DFT results

Task: estimate the HSE result for TiVMoCo (space group F-43m) (remark: doubtful: it includes the strain energy of another functional's geometry).
Answer: formation energy per atom -0.08 eV/atom

Task: estimate the RS-DDH result for a neutral vacant Si site (Va_Si) in monoclinic In2GeSiO7 (space group Cm) (44-atom host supercell).
Answer: calculated maximum bandgap in the neighbourhood of the Fermi energy 3.502 eV, calculated electronic gap between occupied and empty levels 3.502 eV, total spin magnetic moment of the cell 2 μB and largest local spin magnetic moment μ_spin 0.789 μB

Task: estimate the HSE result for rhombohedral Cs2Cu3HfF12 (space group R-3m) (remark: not the ground state).
Answer: calculated electronic gap between occupied and empty levels 4.246 eV and largest local spin magnetic moment μ_spin 0.846 μB

Q: What does DFT-LDA give for monoclinic K3NaCu2P2 (space group Pm)?
A: The calculated maximum bandgap in the neighbourhood of the Fermi energy is 0.864 eV and the calculated electronic gap between occupied and empty levels is 0.864 eV.

Q: What does HSE give for cubic YAl3N4 (space group Pm-3m)?
A: The volume is 10.2 A^3/atom.

Q: What does HSE give for Bi incorporated on the Al sublattice in rhombohedral perovskite LaAlO3 (1/8 substitution)?
A: The calculated maximum bandgap in the neighbourhood of the Fermi energy is 4.216 eV and the calculated electronic gap between occupied and empty levels is 4.216 eV.
In the lab, undoped LaAlO3 (R-3c) shows a band gap of 5.6 eV (single crystal, optical measurement).

Task: estimate the r²SCAN+SOC result for tetragonal ZnTe (space group P4_2/mnm) (remark: doubtful: it includes the strain energy of another functional's geometry).
Answer: formation energy per atom -0.50 eV/atom
Experimentally, ZnTe (zincblende, F-43m) has a formation enthalpy of -119.2 kJ/mol (298 K).

Q: What does r²SCAN give for Sn incorporated on the Ga sublattice (Sn_Ga) in orthorhombic In2Ga2P3As (space group Fmm2) (1 of 8 replaced)?
A: The a is 8.138 Å, the unit-cell parameter b is 8.189 Å, the unit cell dimension c is 11.56 Å, the mean dopant-site bond length (CN = 4) is 2.602 Å and the relative variation of the volume per atom is 2.408 %.

Task: estimate the r²SCAN result for a neutral B interstitial in Ta2CrPd9 (space group P4/mmm) (24-atom cell) (remark: doubtful: the result may have an error that comes from the set-up or the analysis).
Answer: largest local spin magnetic moment μ_spin 3.389 μB

Task: estimate the HSE result for a trigonal B3P2As(11-20) slab (space group P3m1) (t_film = 8.1 Å) (remark: doubtful: it includes the strain energy of another functional's geometry).
Answer: γ_surf 1.91 J/m²

Task: estimate the HSE result for Au substituting for Pd in L12 PdCu3 (space group Pm-3m) (1 in 8).
Answer: average DOS within approximately ±0.4 eV of the Fermi level 0.213 states/eV per atom

Q: What does SevenNet-0 (machine-learned potential) give for a rhombohedral Nb2V3Mo2(10-11) slab (space group R-3m) (t_film = 7.5 Å)?
A: The γ_surf is 3.05 J/m².

Q: What does r²SCAN give for a cubic MgRuIrSn(110) slab (space group F-43m) (t_film = 6.7 Å)?
A: The γ_surf is 1.82 J/m².

Q: What does GGA-PBEsol give for a monoclinic Ti5V3C2N2(010) slab (space group Cm) (t_film = 3.4 Å)?
A: The average DOS within approximately ±0.2 eV of the Fermi level is 1.017 states/eV per atom.

Q: What does GGA-PBEsol give for a monoclinic RbKN4(010) slab (space group C2/m) (t_film = 4.4 Å)?
A: The average DOS within approximately ±0.2 eV of the Fermi level is 0.799 states/eV per atom.

Task: estimate the HSE result for a neutral vacant Cd site (Va_Cd) in cubic CdPd3O4 (space group Pm-3n) (32-atom host supercell).
Answer: average DOS within approximately ±0.4 eV of the Fermi level 0.205 states/eV per atom